- ordered ZnS0.5Se0.5 [P-4m2], ε_biax = -1.6% in the (001) plane: PBEsol a 3.826 Å, cell parameter along the c axis 5.602 Å, ρ 4.897 g/cm³, mean distance to the closest neighbouring atom 2.349 Å, shortest center-to-vertex distance in the Se coordination polyhedron 2.416 Å, longest center-to-vertex distance in the Se coordination polyhedron 2.416 Å
- ZnMg2O3 [P-3m1], ε_biax = -1% in the (0001) plane: LDA a 2.933 Å, cell parameter along the c axis 7.263 Å, ρ 4.970 g/cm³, mean distance to the closest neighbouring atom 2.072 Å, shortest center-to-vertex distance in the O coordination polyhedron 2.062 Å, longest center-to-vertex distance in the O coordination polyhedron 2.105 Å
- AuTe2I [Pmma], ε_biax = +1.2% in the (001) plane: r2SCAN a 13.14 Å, unit-cell parameter b 4.143 Å, cell parameter along the c axis 4.755 Å, ρ 7.427 g/cm³, mean distance to the closest neighbouring atom 2.908 Å, shortest center-to-vertex distance in the I coordination polyhedron 3.463 Å [expt.: AuTe2I (Pmma): a = 12.579, b = 4.056, c = 4.741 Å (diffraction, on the paper's own axes)]
- Ta2ScYO8 [C2]: LDA a 6.785 Å, unit-cell parameter b 10.58 Å, cell parameter along the c axis 4.957 Å, ρ 7.713 g/cm³, mean distance to the closest neighbouring atom 1.949 Å, angle β between the conventional lattice vectors a and c 131.0 °
- Zn2CdTe3 [P3m1], P = 2 GPa: PBE a 4.386 Å, cell parameter along the c axis 10.83 Å, ρ 5.763 g/cm³, mean distance to the closest neighbouring atom 2.660 Å, average of the 4 shortest interatomic distances from the Cd site 2.773 Å
- Ni5Pt4Fe2Mn [Pmm2], under uniaxial strain of -1.5% in the [100] direction: PBEsol a 3.609 Å, unit-cell parameter b 3.705 Å, cell parameter along the c axis 11.12 Å, ρ 13.86 g/cm³, mean distance to the closest neighbouring atom 2.526 Å, shortest center-to-vertex distance in the Ni coordination polyhedron 2.429 Å
- CSiO4 [I41md], under uniaxial strain of -1.2% in the [110] direction: r2SCAN a 5.467 Å, cell parameter along the c axis 7.579 Å, ρ 3.053 g/cm³, mean distance to the closest neighbouring atom 1.410 Å, shortest center-to-vertex distance in the C coordination polyhedron 1.160 Å, longest center-to-vertex distance in the C coordination polyhedron 1.160 Å
- Ta2Nb2C3Si [R3m], +1.5% uniaxial strain along [0001]: LDA a 3.092 Å, cell parameter along the c axis 35.91 Å, ρ 10.25 g/cm³, mean distance to the closest neighbouring atom 2.249 Å, shortest center-to-vertex distance in the Si coordination polyhedron 2.808 Å, longest center-to-vertex distance in the Si coordination polyhedron 3.092 Å
- Sn2GeSi3N8 [Pm], +3.6% biaxial strain in the (001) plane: PBEsol a 8.274 Å, unit-cell parameter b 3.204 Å, cell parameter along the c axis 7.910 Å, ρ 4.615 g/cm³, mean distance to the closest neighbouring atom 1.804 Å, shortest center-to-vertex distance in the Sn coordination polyhedron 1.971 Å
- Hf4SSe7 [Cm]: PBE+D3(BJ) a 24.98 Å, unit-cell parameter b 3.706 Å, cell parameter along the c axis 6.404 Å, ρ 7.526 g/cm³, mean distance to the closest neighbouring atom 2.635 Å, angle β between the conventional lattice vectors a and c 104.8 °
- gamma-CuTi [P4/nmm]: PBEsol a 3.076 Å, cell parameter along the c axis 5.843 Å, ρ 6.690 g/cm³, mean distance to the closest neighbouring atom 2.565 Å [expt.: a = 3.12, c = 5.92 Å (B11); CuTi (amorphous): density 6.25 g/cm³]
- NbTiSi2 [Pmmm], under uniaxial strain of +3% in the [010] direction: LDA a 3.459 Å, unit-cell parameter b 3.852 Å, cell parameter along the c axis 4.379 Å, ρ 5.604 g/cm³, mean distance to the closest neighbouring atom 2.589 Å, shortest center-to-vertex distance in the Nb coordination polyhedron 2.589 Å